First-principles data

We ran r2SCAN meta-GGA on La6Rh5 [P-31m] and found that its volume is 26.9 Å³ per atom.
We ran r²SCAN+U on PbMnO3 [P63mc] and found that its volume is 13.8 Å³ per atom.
We ran r2SCAN meta-GGA on NbSi [Pnma] and found that its volume is 15.4 Å³ per atom.
We ran r²SCAN+rVV10 on Al3AsP2 [Cmc21] and found that its volume is 21.1 Å³ per atom.
We ran DFT (PBEsol) on R8 Sn and found that its volume is 30.2 Å³ per atom. Measurements on Sn (I41/amd) find a volume of 27.05 Å³/atom (diffraction).
We ran r²SCANh on Ca16La7BeSb8O48 [P1] and found that its volume is 13.7 Å³ per atom.
When SnMoAs22Te12Se24 [P1] is calculated with r²SCAN+rVV10, the volume is 26.1 Å³ per atom.
We ran HSE06 hybrid DFT on Sb2O5 [P42/mnm] and found that its volume is 13.5 Å³ per atom. In experiments on Sb2O5 (C2/c), the volume is 11.37 Å³/atom (diffraction).
When NiTi(PO4)2 [P21/m] is calculated with r²SCAN+U, the volume is 11.4 Å³ per atom.
We ran r2SCAN meta-GGA on Mg3Ti2H [Cmcm] and found that its volume is 17.0 Å³ per atom.
When Hf9Zr12N22 [P-3m1] is calculated with r2SCAN meta-GGA, the volume is 12.1 Å³ per atom.
We ran r²SCAN+rVV10 on InGa3Te4 [R3m] and found that its volume is 31.7 Å³ per atom.
When Mg30Zn8ZrO40 [P3] is calculated with r2SCAN meta-GGA, the volume is 9.6 Å³ per atom.
When HgTi3S4 [P2] is calculated with r2SCAN meta-GGA, the volume is 18.5 Å³ per atom.
We ran r2SCAN meta-GGA on BGO (Bi4Ge3O12) and found that its volume is 15.4 Å³ per atom. As measured, Bi4Ge3O12 (I-43d) has a volume of 15.34 Å³/atom (diffraction).
We ran HSE06 hybrid DFT on NaAgGeF6 [P21/c] and found that its volume is 14.6 Å³ per atom.
When Ti5CN3 [R3m] is calculated with r2SCAN meta-GGA, the volume is 10.7 Å³ per atom.
When Au2SiS3 [P21/c] is calculated with r²SCAN+rVV10, the volume is 24.8 Å³ per atom.
We ran r2SCAN meta-GGA on La3Al5SiO14 [P3] and found that its volume is 12.2 Å³ per atom.
We ran r²SCAN+U+rVV10 on Ni(HNO3)(NO3)2 [Pc] and found that its volume is 11.2 Å³ per atom.
When Pt3GaSb [P4/nmm] is calculated with r2SCAN meta-GGA, the volume is 17.7 Å³ per atom.
We ran DFT (PBEsol) on HfTi2Ta2C4As [P63/mmc] and found that its volume is 11.9 Å³ per atom.
We ran r²SCAN+rVV10 on In2Se3 [R-3c] and found that its volume is 25.6 Å³ per atom. In the lab, In2Se3 (R-3m) shows a volume of 27.85 Å³/atom (diffraction).
We ran r2SCAN meta-GGA on BeAlSiAs3 [C2] and found that its volume is 20.3 Å³ per atom.